DFT results

crystal & space group & case & functional & remark & result & measured \\
\hline
CoP & Pnma & (100) surface, 7.5 Å film & vdW-DF2 & - & electronic density of states near the Fermi level (within about 0.2 eV) 0.797 states/eV per atom & - \\
orthorhombic Mg$_{3}$AsSb & Pmm2 & - & HSE06 & - & theoretical bandgap energy 1.03 eV & - \\
orthorhombic platinum digermanide & Pnnm & - & LDA & - & electronic density of states near the Fermi level (within about 0.2 eV) 0.340 states/eV per atom & - \\
trigonal Ni$_{2}$PAs & P3m1 & neutral P monovacancy, calculated in a cell of 36 atoms & LDA & - & electronic density of states near the Fermi level (within about 0.4 eV) 0.489 states/eV per atom & - \\
orthorhombic CuHgSBr & Pmma & - & PBE & - & a-axis lattice constant 10.12 angstrom; lattice parameter b 4.118 angstrom; c lattice constant 9.644 angstrom & a = 10.009, b = 4.138, c = 9.184 Å (diffraction, on the paper's own axes) \\
tetragonal hafnium nickel silicide (HfNiSi) & I-4m2 & neutral Ni monovacancy, (001) biaxial strain ε = -0.75% (indexed on the ordered crystal's axes), 24 atoms per cell, elemental reference states & PBE & - & defect formation enthalpy ΔH$_{f}$ 1.49 eV & - \\
orthorhombic TiGeSi & Fdd2 & - & PBEsol & - & electronic density of states near the Fermi level (within about 0.2 eV) 0.364 states/eV per atom & - \\
rhombohedral indium aluminum antimonide (InAlSb$_{2}$) & R3m & - & PBEsol & - & theoretical largest energy gap near the Fermi level 0.415 eV; theoretical HOMO-LUMO energy gap ΔE$_{HL}$ 0.415 eV & - \\
monoclinic Si$_{2}$COS & Cc & (0 1 0) surface, d$_{slab}$ = 6.2 Å & PBE & - & CBM depth below vacuum 2.50 eV & - \\
HfTiH4 & R-3m & (11-20) surface, 6.6 Å film & PBE & - & theoretical bandgap energy 0.00 eV & - \\
A15 Nb$_{3}$Ga & - & Zn dopant on a Ga site, 1/8 substitution & r2SCAN & doubtful: it includes the strain energy of another functional's geometry & energy of substitution 0.88 eV & - \\
orthorhombic SnGeO$_{4}$ & Cmmm & (1 0 0) surface, d$_{slab}$ = 9.8 Å & rigid-ion Morse (force field) & - & surface formation energy 2.15 J m⁻² & - \\
orthorhombic tantalum tungsten molybdenum silicide (TaWMoSi$_{6}$) & Fmm2 & - & r2SCAN & - & E$_{form}$ -0.37 eV per atom & - \\
monoclinic Cd$_{2}$Zn$_{3}$S$_{4}$Se & Cm & Br dopant on a S site (site 4 of 4), 1/12 substitution & PBE & - & theoretical largest energy gap near the Fermi level 0.490 eV; theoretical HOMO-LUMO energy gap ΔE$_{HL}$ 0.000 eV & - \\
rutile tin dioxide & P4$_{2}$/mnm & (0 0 1) surface, d$_{slab}$ = 4.8 Å & revTPSS & - & CBM depth below vacuum 5.50 eV & SnO2 (P42/mnm): electron affinity 4.8 eV \\
cubic cesium thallium indium fluoride (Cs$_{2}$TlInF$_{6}$) & Fm-3m & - & LDA & - & atomic volume 19.5 Å³/atom & - \\
w-BN & P63mc & under +1.5% of biaxial strain in the (0001) plane & MS2 & - & theoretical largest energy gap near the Fermi level 5.839 eV; theoretical HOMO-LUMO energy gap ΔE$_{HL}$ 5.839 eV & unstrained BN (hexagonal (h-BN), P63/mmc): band gap 5.8 eV (reflection) \\
hexagonal mercury sulfide & P6$_{3}$mc & (10-10) surface, d$_{slab}$ = 7.2 Å & PBEsol & - & ionization energy 5.05 eV & HgS (phase not stated): ionisation energy 5.9 eV (photoelectric threshold) \\
Nb3S4 & P63/m & - & r²SCAN+SOC & doubtful: it includes the strain energy of another functional's geometry & E$_{form}$ -1.33 eV per atom & - \\
tetragonal Mg$_{2}$SnSiN$_{4}$ & I-4 & (1 0 0) surface, d$_{slab}$ = 11.8 Å & PBE & - & CBM depth below vacuum 4.77 eV & - \\
2H-tungsten diselenide & P6$_{3}$/mmc & As dopant on a Se site, 1/16 substitution & LDA & - & theoretical largest energy gap near the Fermi level 0.704 eV; theoretical HOMO-LUMO energy gap ΔE$_{HL}$ 0.000 eV & undoped WSe2 (2H, P63/mmc): band gap 1.2 eV (bulk, indirect) \\
rock-salt YbS & Fm-3m & - & HSE06 & 4f levels left out & theoretical bandgap energy 3.02 eV & band gap 1.0 eV (approximate) \\
B1 yttrium nitride & - & - & LDA & - & atomic volume 14.0 Å³/atom & volume 14.65 Å³/atom (diffraction) \\
trigonal Zr$_{2}$Pt$_{3}$S$_{3}$Se$_{7}$ & P3m1 & neutral Pt monovacancy (site 1 of 3), calculated in a cell of 45 atoms & r²SCAN+D3(BJ) & - & average outward displacement of the defect's nearest neighbors 0.111 angstrom; largest displacement of a host atom 0.238 angstrom & - \\
monoclinic Na$_{3}$MnCPO$_{7}$ & P2$_{1}$/m & - & PBE & - & total magnetic moment per atom 0.38 μ_B/atom & - \\
Ti3Se4 & P63/m & (0001) surface, 8.9 Å film & PBE & - & surface formation energy 0.76 J m⁻² & - \\
orthorhombic HInO$_{2}$ & Pmn2$_{1}$ & (1 0 0) surface, d$_{slab}$ = 5.0 Å & PBE0@PBE & - & CBM depth below vacuum 3.98 eV & - \\
SnGeSe$_{2}$ & - & sheet & PBE & - & a-axis lattice constant 4.104 angstrom; lattice parameter b 4.436 angstrom; avg. NN distance r$_{NN}$ 2.625 angstrom; vertical height h between the lowest and highest atoms 2.692 angstrom; average distance between Ge and its 3 nearest neighbours 2.639 angstrom & - \\
tetragonal cadmium zinc telluride (CdZnTe$_{2}$) & I-42d & (1 1 0) surface, d$_{slab}$ = 4.5 Å & PBEsol & - & ionization energy 5.40 eV & - \\
Cu2FeGeS4 & I-42m & Sb substituting for Ge, 1 in 4 & PBE & not the ground state & electronic density of states near the Fermi level (within about 0.4 eV) 0.376 states/eV per atom; spin polarisation near the Fermi level -38.01 %; net magnetic moment of the simulation cell (spin only) 15.35 Bohr magnetons; maximum local spin moment 2.970 Bohr magnetons & - \\
1T-tin diselenide & - & sheet, thickness of 2 layers & HSEsol & - & theoretical bandgap energy 1.26 eV & bulk SnSe2 (CdI2 type, P-3m1): band gap 1.03 eV (single crystal, 77 K, indirect, forbidden transitions, phonon energy ignored, optical absorption edge) \\
cuprite (cuprous oxide) & - & (1 1 1) surface, d$_{slab}$ = 5.0 Å & PBE & - & CBM depth below vacuum 4.47 eV & Cu2O (cuprite, Pn-3m): electron affinity 3.1 eV (300 K, approximate) \\